r2SCAN meta-GGA predicts that trisodium antimonate (P4̄3n) (ε_biax = -1% in the (111) plane) has a computed smallest valence-to-conduction band gap at the same k-point of 2.967 eV.
HSE06 hybrid DFT gives ordered HfS₁.₅Se₀.₅ (P3m1) (shear strain of +2.25% between the [0001] and [112̄0] directions) a computed smallest valence-to-conduction band gap at the same k-point of 2.212 eV.
r2SCAN meta-GGA predicts that MgCd2ZnSe4 (R3m) (on the lattice of MgCd2ZnS4) has a computed smallest valence-to-conduction band gap at the same k-point of 1.817 eV.
GW (G₀W₀@PBE) gives B1 yttrium(III) nitride a computed smallest valence-to-conduction band gap at the same k-point of 0.977 eV. Experiment gives it a smallest direct gap of 1.45 eV (powder, optical absorption edge).
HSE06 hybrid DFT predicts that ordered CsPbCl₁.₅Br₁.₅ (P4̄m2) (4 GPa) has a computed smallest valence-to-conduction band gap at the same k-point of 1.949 eV. As measured, CsPbCl1.5Br1.5 (alloy, Pnma) at ambient pressure has a band gap of 2.72 eV.
LAK predicts that ordered Sc₀.₅Al₀.₅N (P6̄m2) (in the InAlN₂ lattice) has a computed smallest valence-to-conduction band gap at the same k-point of 2.030 eV.
r2SCAN meta-GGA gives GeIn2Sb2Te7 (P3m1) (remark: doubtful: the gap is so narrow that the bands may be crossed or inverted) a computed smallest valence-to-conduction band gap at the same k-point of 0.573 eV.
r2SCAN meta-GGA predicts that Li4Mg2SiGeO8 (Pm) has a computed smallest valence-to-conduction band gap at the same k-point of 5.035 eV.
MS2 predicts that MgY₂S₄ (P6̄m2) has a computed smallest valence-to-conduction band gap at the same k-point of 2.273 eV.
HSE06 hybrid DFT gives gamma-trisilicon tetranitride (Fd3̄m) a computed smallest valence-to-conduction band gap at the same k-point of 4.778 eV. In experiments on it, the band gap is 4.85 eV (powder, soft X-ray emission and absorption).
r2SCAN+rVV10 predicts that ordered Cd₀.₈Hg₀.₂S (Imm2) (ε_biax = +1% in the (001) plane) has a computed smallest valence-to-conduction band gap at the same k-point of 1.068 eV.
r2SCAN meta-GGA gives Mg2SSe (P4/mmm) a computed smallest valence-to-conduction band gap at the same k-point of 2.912 eV.